{"formula": "LiAgO2", "sg": "C2/c", "xc": "AM05", "mean atomic volume [Å^3/atom]": 12}
{"formula": "ZnCd2S2Se", "sg": "P1", "xc": "DFT (PBEsol)", "mean atomic volume [Å^3/atom]": 21}
{"formula": "FeTi4", "sg": "I4/m", "xc": "DFT (PBEsol)", "mean atomic volume [Å^3/atom]": 15}
{"formula": "Bi3LaO12Sc4", "sg": "P1", "xc": "DFT (PBEsol)", "mean atomic volume [Å^3/atom]": 13}
{"formula": "ordered InP0.5Sb0.5", "sg": "R3m", "xc": "DFT-LDA", "mean atomic volume [Å^3/atom]": 29}
{"formula": "As2BaSr2", "sg": "P-3m1", "xc": "DFT (PBEsol)", "mean atomic volume [Å^3/atom]": 35}
{"formula": "InRh7", "sg": "Fm-3m", "xc": "r2SCAN+rVV10", "mean atomic volume [Å^3/atom]": 14}
{"formula": "ordered ZnS0.125Se0.875", "sg": "P3m1", "xc": "DFT (PBEsol)", "mean atomic volume [Å^3/atom]": 22}
{"formula": "cubic hafnium(IV) nitride", "xc": "PET-OMAD-S (machine-learned potential)", "mean atomic volume [Å^3/atom]": 10, "lab value": "volume 10.75 Å³/atom (diffraction)"}
{"formula": "KLi3AgNBr2", "sg": "R3m", "xc": "DFT (PBEsol)", "mean atomic volume [Å^3/atom]": 20}
{"formula": "C6HfSi4Zr", "sg": "Cm", "xc": "r2SCAN meta-GGA", "mean atomic volume [Å^3/atom]": 12}
{"formula": "Pd3In", "sg": "Pm-3m", "case": "+2% uniaxial strain along [001]", "xc": "PET-OMAD-S (machine-learned potential)", "mean atomic volume [Å^3/atom]": 16}
{"formula": "Ba2SrH3O3Br3", "sg": "R3", "xc": "DFT (PBEsol)", "mean atomic volume [Å^3/atom]": 20}
{"formula": "S3TeVZr", "sg": "P3m1", "xc": "rVV10", "mean atomic volume [Å^3/atom]": 23}
{"formula": "Cd2S3Se2Zn3", "sg": "Imm2", "case": "+3% biaxial strain parallel to (010)", "xc": "Stillinger-Weber (force field)", "mean atomic volume [Å^3/atom]": 24}
{"formula": "O6SbTeTl", "sg": "P312", "xc": "DFT (PBEsol)", "mean atomic volume [Å^3/atom]": 17}
{"formula": "MgS3Sn2", "sg": "Immm", "xc": "SCAN+rVV10", "mean atomic volume [Å^3/atom]": 22}
{"formula": "C4MoNbW2", "sg": "Cmm2", "xc": "r2SCAN meta-GGA", "mean atomic volume [Å^3/atom]": 11}
{"formula": "Au2NiPt", "sg": "P2/m", "xc": "r2SCAN meta-GGA", "mean atomic volume [Å^3/atom]": 15}
{"formula": "Al5NP4", "sg": "Imm2", "xc": "PET-MAD-S 1.6 (machine-learned potential)", "mean atomic volume [Å^3/atom]": 18}
{"formula": "Cu2Sc3Zr", "sg": "P4/mmm", "case": "+2.4% biaxial strain parallel to (001)", "xc": "DFT (PBEsol)", "mean atomic volume [Å^3/atom]": 19}
{"formula": "TiV3", "sg": "P4/mmm", "xc": "MACE-MPA-0 (machine-learned potential)", "mean atomic volume [Å^3/atom]": 14}
{"formula": "TiVAl2", "sg": "P4/mmm", "xc": "r2SCAN+SOC", "mean atomic volume [Å^3/atom]": 15}
{"formula": "zinc telluride (ZnTe)", "sg": "P63/mmc", "xc": "DFT (PBEsol)", "mean atomic volume [Å^3/atom]": 23, "lab value": "ZnTe (F-43m): volume 28.22 Å³/atom (diffraction)"}